DFT results

SrSiN$_{2}$ [P2$_{1}$/c] by HSE06@PBE => theoretical electronic band gap 4.29 eV [experiment: band gap = 4.2 eV (powder, diffuse reflectance)]
Sn$_{2}$S$_{3}$Te [P3m1] by rev-vdW-DF2 => density of states within about 0.4 eV of the Fermi energy 0.260 states/eV per atom
normal spinel SnMg$_{2}$O$_{4}$ by rigid-ion Morse (force field) => bulk modulus K 148 GPa
GeBi$_{2}$Te$_{4}$ [R$\bar{3}$m], two-dimensional structure, 2-layer-thick film by rev-vdW-DF2 => E$_{vac}$ − E$_{VBM}$ 5.03 eV
Ti4PdPt3Sn2Si2 [Cmm2] by PET-OMAD-S (machine-learned potential) => enthalpy of formation -0.83 eV atom⁻¹
PtRuRe$_{2}$Si$_{2}$ [Pmn2$_{1}$] by PBE (remark: doubtful: it includes the strain energy of another functional's geometry) => enthalpy of formation -0.21 eV atom⁻¹
Si$_{4}$C$_{3}$Ge [Pmm2], aluminum dopant on a silicon site (next to 2 C), 1 out of 16 by LDA (remark: doubtful: it includes the strain energy of another functional's geometry) => substitution energy -1.18 eV
Ta$_{2}$PdS$_{2}$Se$_{4}$ [Cm] by PBE+D3(BJ) => enthalpy of formation -0.77 eV atom⁻¹
AuCu3-type Ga$_{3}$Lu, neutral gallium self-interstitial, 32-atom simulation cell, Lu-rich chemical potentials by MACE-MPA-0 (machine-learned potential) => energy of formation 1.51 eV
TiHfSi$_{2}$ (100) surface [Pmn2$_{1}$], thickness t = 7.4 Å by rSCAN => workfunction 3.85 eV
SnMg$_{3}$ (0001) surface [P6$_{3}$/mmc], thickness t = 10.3 Å by PBEsol => density of states within about 0.2 eV of the Fermi energy 0.361 states/eV per atom
BiScSb$_{2}$Te$_{6}$, two-dimensional structure by LDA (remark: doubtful) => E$_{vac}$ − E$_{VBM}$ 5.67 eV
Cd$_{2}$GeSiO$_{6}$ [R3], bismuth dopant on a silicon site, 1 out of 4 by WC => total magnetization of the cell 0.926 Bohr magnetons, maximum local spin moment 0.147 Bohr magnetons
PtSSe, two-dimensional structure by PBE (remark: doubtful) => conduction band minimum below the vacuum level 4.76 eV
Ga$_{2}$TeSe [P$\bar{3}$m1], two-dimensional structure, 2-layer-thick film by HSE06@PBE => theoretical electronic band gap 1.60 eV [experiment: GaTe0.5Se0.5 (alloy, monoclinic, C2/m): band gap = 1.8 eV (nanostructure, photoluminescence)]
GeSb2Te4 [R-3m], neutral Ge-on-Te antisite (next to 3 Sb and 3 Te), 28-atom cell, from the pure elements by PBE => energy of formation -0.02 eV
Hf3CN2 [I4/mmm], (001) surface, 13.8 Å film by PBE => density of states within about 0.2 eV of the Fermi energy 0.251 states/eV per atom
Ru$_{2}$NbTi (110) surface [P4/mmm], thickness t = 6.6 Å by r²SCAN => workfunction 4.58 eV
BiSbS3 [C2/m], sheet, 1 layer by PBE+D3(BJ) => conduction band minimum below the vacuum level 4.86 eV
GeSiO$_{4}$ [P$\bar{4}$2$_{1}$m], neutral germanium-on-silicon antisite defect, cell size N$_{atoms}$ = 24 by PBEsol => mean outward relaxation of the nearest neighbours around the defect 0.066 Å, maximum displacement of a host atom from its unrelaxed position 0.083 Å
Ge$_{3}$Sn$_{3}$N$_{8}$ [C2], neutral nitrogen vacancy (site 3 of 4), cell size N$_{atoms}$ = 28 by PBEsol (remark: doubtful: the moment doesn't fit the electron count, so bands are partly filled on this k-mesh) => total magnetization of the cell 0.630 Bohr magnetons, maximum local spin moment 0.048 Bohr magnetons
LuH$_{2}$, thin film exposing the (111) face, ca. 14 Å thick, outermost hydrogen exchanged for iodine by r2SCAN+D3(BJ) => density of states within about 0.2 eV of the Fermi energy 0.135 states/eV per atom
RuIr [P4/mmm], (110) surface, 9.5 Å film by PBE => density of states within about 0.2 eV of the Fermi energy 1.271 states/eV per atom
MoWTe$_{4}$ [C2/m], two-dimensional structure, thickness 1 layer by rev-vdW-DF2 => conduction band minimum below the vacuum level 3.89 eV
Li$_{3}$P [P6/mmm] by PET-OMAD-S+D3(BJ) (machine-learned potential) => atomic volume 18.3 Å³ per atom [experiment: Li3P (P63/mmc): volume = 14.63 Å³/atom (167 K, diffraction)]
ReHfS$_{2}$Te$_{2}$ [Imm2] by SevenNet-l3i5 (machine-learned potential) => atomic volume 25.4 Å³ per atom
beta-Si$_{3}$N$_{4}$ (0001) surface [P6$_{3}$/m], thickness t = 4.4 Å by GLLB-SC => theoretical lowest direct band-gap energy E$_{dir}$ 3.475 eV [experiment: bulk Si3N4 (cubic spinel, Fd-3m): band gap = 4.8 eV (powder, soft X-ray absorption and emission spectroscopy)]
LiBr [I4/mmm], neutral lithium vacancy, 32-atom supercell at +2% equibiaxial strain parallel to (001), Br-rich growth conditions by r²SCAN (remark: doubtful: it includes the strain energy of another functional's geometry) => energy of formation 0.86 eV
Zn$_{3}$MgS$_{2}$Se$_{2}$ (11$\bar{2}$0) surface [P3m1], thickness t = 6.0 Å by PBE => theoretical lowest direct band-gap energy E$_{dir}$ 2.406 eV
AlGaAsSb [Pm] by r²SCAN => theoretical largest E$_{g}$ near the Fermi energy 0.498 eV, theoretical E$_{LUMO}$ − E$_{HOMO}$ 0.498 eV
AlMg$_{7}$ [P$\bar{6}$m2], neutral magnesium vacancy (site 3 of 3), cell size N$_{atoms}$ = 48 by LAK => density of states within about 0.4 eV of the Fermi energy 0.361 states/eV per atom
InScCS [P3m1], neutral carbon vacancy, 36-atom cell, chemical potentials of the pure elements by PBEsol (remark: doubtful) => energy of formation -0.48 eV